DFT results

barium strontium fluoride (BaSrF4) (No. 129), +1% biaxial strain in the (001) plane
functional: HSE06@PBE
calculated bandgap energy: 8.81 eV

Sb2SeTe2, sheet
functional: r2SCAN meta-GGA
calculated bandgap energy: 0.87 eV

defect chalcopyrite mercury gallium sulfide (No. 82)
functional: DFT (PBE)
mean atomic volume: 23.7 Å^3/atom
experiment: volume 22.21 Å³/atom (diffraction)

indium aluminum antimonide (InAl2Sb3) (No. 156)
functional: r2SCAN meta-GGA
hole eff. mass (directional harmonic avg.): 0.156 m₀
polycrystalline shear modulus in the Voigt-Reuss-Hill approximation: 28.59 GPa
VRH-averaged elastic modulus E: 72.42 GPa
elastic stiffness constant C11: 94.50 GPa
elastic stiffness constant C12: 32.61 GPa